Computed values

1T-zirconium(IV) sulfide (space group P-3m1); vdW-DF-cx; heat of formation -1.62 eV atom⁻¹ [experimental value: formation enthalpy = -577.4 kJ/mol (hexagonal, 298 K)]
cobalt bromide (space group P-3m1); revPBE (remark: it relaxed far from the starting structure); heat of formation -0.32 eV atom⁻¹ [experimental value: formation enthalpy = -216 kJ/mol, or -0.746 eV/atom (298 K)]
CuSe₃Br (space group Pmna); r2SCAN+D3; heat of formation -0.17 eV atom⁻¹
copper diphosphide (space group P2₁/c); AM05; heat of formation -0.15 eV atom⁻¹ [experimental value: formation enthalpy = -121 kJ/mol (298.15 K)]
euclase (BeAlSiO₄(OH)); PBE0; heat of formation -2.69 eV atom⁻¹ [experimental value: formation enthalpy = -2533 kJ/mol (euclase, 298 K)]
Dy2O3 (space group Ia-3); HSE; heat of formation -3.71 eV atom⁻¹ [experimental value: formation enthalpy = -446 kcal/mol (298 K)]
YAu₂ (space group I4/mmm); DFT-LDA; heat of formation -0.91 eV atom⁻¹ [experimental value: formation enthalpy = -253.8 kJ/mol (high-temperature direct synthesis calorimetry)]
LiBaB9O15 (space group R-3c); RPBE; heat of formation -2.42 eV atom⁻¹
Cs₂AgVS₄ (space group Fddd); r²SCAN; heat of formation -1.17 eV atom⁻¹
hexagonal chromium monohydride; r²SCAN; heat of formation 0.04 eV atom⁻¹ [experimental value: formation enthalpy = -6 kJ/mol (298 to 423 K)]
InSb2Se4Br (space group C2/m); GGA-PBEsol; heat of formation -0.42 eV atom⁻¹
chalcopyrite cadmium silicon phosphide; revPBE; heat of formation -0.22 eV atom⁻¹ [experimental value: formation enthalpy = -108.8 kJ/mol]